ordered CuScS1.5Te0.5 (space group C2, monoclinic) | HSE06 | calculated energy band gap: 1.3 eV
La5Si2O12 (space group C2/m, monoclinic) | r²SCAN | calculated energy band gap: 0.0 eV
InSnSb2 (space group Cmmm) | HISS | calculated energy band gap: 0.0 eV
ordered Mg0.25Zn0.75S (space group P-43m, cubic) | evGW0@PBEsol | calculated energy band gap: 3.7 eV; vs lab value: Mg0.25Zn0.75S (alloy, P63mc): band gap 3.95 eV (film, 300 K, optical transmission)
scandium vanadate (ScVO4) (space group P2/c, monoclinic), under uniaxial strain of -2.4% in the [010] direction, other dimensions fixed | r2SCANh | calculated energy band gap: 3.1 eV; vs lab value: unstrained ScVO4 (I41/amd): optical gap 3.49 eV (77 K, lowest band of the luminescence excitation spectrum)
LaRuCoAs2 (space group I-4m2, tetragonal), in the SrRuCoAs2 lattice | GGA-PBEsol | calculated energy band gap: 0.0 eV
Zn2GeSiN4 (space group I-4), -1% biaxial strain in the (001) plane | EV93 | calculated energy band gap: 2.8 eV
NaAlSe2 (space group C2/c, monoclinic) | HSE06 | calculated energy band gap: 3.6 eV
LuScInF7 (space group Amm2, orthorhombic) | WC | calculated energy band gap: 4.1 eV
TaTiGe2Si2 (space group Amm2, orthorhombic) | HSE06 | calculated energy band gap: 0.0 eV
Cd5ZnS3Se3 (space group R3, rhombohedral) | HSE06 | calculated energy band gap: 1.7 eV
Cs2ThBr5I (space group I4mm, tetragonal), -1.6% [100] uniaxial strain | PBE0 | calculated energy band gap: 5.6 eV